crystal & symmetry & system & functional & remark & result & measured \\
\hline
pyrochlore Ti$_{2}$Y$_{2}$O$_{7}$ & - & - & B3LYP & - & effective isotropic shear modulus μ 108 GPa; polycrystalline Young's modulus E 273 GPa; aggregate Poisson's ratio 0.269; elastic stiffness coefficient c$_{11}$ 357 GPa; elastic stiffness coefficient c$_{12}$ 117 GPa; elastic stiffness coefficient c$_{13}$ 117 GPa & C11 329.5 GPa (single crystal, resonant ultrasound spectroscopy) \\
CeB$_{6}$ & Pm$\bar{3}$m & - & revTPSS & - & ΔH$_{f}$ -0.5 eV per atom & formation enthalpy -351.46 kJ/mol (298 K) \\
BaN$_{6}$ & P2$_{1}$/m & - & DFT (LDA) & - & unit-cell parameter a 5.348 Å; b-axis length 4.243 Å; cell parameter along the c axis 9.349 Å; ∠(a, c) 99.42 deg & a = 5.448, b = 4.399, c = 9.613 Å (single crystal, single-crystal X-ray diffraction, on the paper's own axes) \\
Hg$_{3}$Tl$_{2}$Te$_{4}$ & C2/c & on the r2SCAN+rVV10 structure & G0W0@PBE & - & calculated direct band gap 1.22 eV & optical gap 0.9 eV (at an unstated temperature) \\
A15 Cr$_{3}$Si & - & - & DFT-PBEsol & - & mean atomic volume 11 Å3/atom & volume 11.81 Å³/atom (diffraction) \\
B2 CoAl & Pm-3m & - & PBE0 & - & mean atomic volume 12 Å3/atom & - \\
Li2B4O7 & I41cd & - & r2SCAN+D3 & - & bulk modulus B$_{0}$ 44 GPa & - \\
thenardite-type Cd$_{2}$SiO$_{4}$ & - & - & DFT-r2SCAN & - & unit-cell parameter a 6.012 Å; b-axis length 9.818 Å; cell parameter along the c axis 11.867 Å & a = 6.011 Å (single crystal, single-crystal X-ray diffraction, on the paper's own axes) \\
rhombohedral Bi & R-3m & - & revPBE+D3 & - & unit-cell parameter a 4.513 Å; cell parameter along the c axis 11.506 Å & a = 4.533, c = 11.797 Å (A7) \\
marcasite-type OsP$_{2}$ & - & - & r2SCAN-L & - & mean atomic volume 15 Å3/atom & volume 14.64 Å³/atom (diffraction) \\
scheelite-type NaIO4 & I41/a & - & r2SCAN0 & - & ΔH$_{f}$ -0.6 eV per atom & formation enthalpy -429.28 kJ/mol (298 K) \\
Nowotny–Juza CdLiP & - & - & PBE+D3 & - & mean atomic volume 18 Å3/atom & - \\
1T-TiTe$_{2}$ & P$\bar{3}$m1 & - & r2SCAN, corrected for spin-orbit coupling & - & ΔH$_{f}$ -0.8 eV per atom & formation enthalpy -50.9 kcal/mol \\
tetragonal Mn2B & I4/mcm & - & optB86b-vdW & - & unit-cell parameter a 5.041 Å; cell parameter along the c axis 4.113 Å & a = 5.149, c = 4.209 Å (tetragonal) \\
Li2Pd3B & P4332 & - & MS2 & - & unit-cell parameter a 6.741 Å & a = 6.753 Å \\
Fe$_{2}$SrAs$_{2}$ & I4/mmm & - & revPBE & - & mean atomic volume 20 Å3/atom & volume 19.04 Å³/atom (diffraction) \\
Na2ZnGe2S6 & Cc & - & revPBE+D3 & - & mean atomic volume 22 Å3/atom & volume 22.68 Å³/atom (293 K, diffraction) \\
hexagonal close-packed Ti & - & - & r2SCAN+rVV10 & - & elastic stiffness coefficient c$_{33}$ 201 GPa; elastic stiffness coefficient c$_{44}$ 52.6 GPa; elastic stiffness coefficient c$_{66}$ 51.8 GPa & C33 181 GPa (α (hcp), single crystal, 298 K), C44 46.5 GPa (single crystal), C66 35 GPa (hcp) \\
orthorhombic LaInO3 & Pnma & - & DFT-r2SCAN & - & mean atomic volume 14 Å3/atom & volume 13.97 Å³/atom (295 K, diffraction) \\
Ag8GeS6 & Pna21 & - & optB86b-vdW & it relaxed far from the starting structure & mean atomic volume 20 Å3/atom & volume 19.99 Å³/atom (diffraction) \\
monoclinic Mo$_{3}$Al$_{2}$O$_{12}$ & - & - & HSE06+D3 & D3 may have made this false & mean atomic volume 14 Å3/atom & - \\
rock-salt KCl & Fm-3m & - & rev-vdW-DF2 & - & bulk modulus B$_{0}$ 19 GPa & bulk modulus 18 GPa (NaCl type) \\
tetragonal scheelite VBiO$_{4}$ & - & - & HSE06+D3 & - & calculated band gap 3.3 eV & - \\
CoP3 & Im-3 & - & DFT-PBE & - & unit-cell parameter a 7.725 Å & a = 7.707 Å \\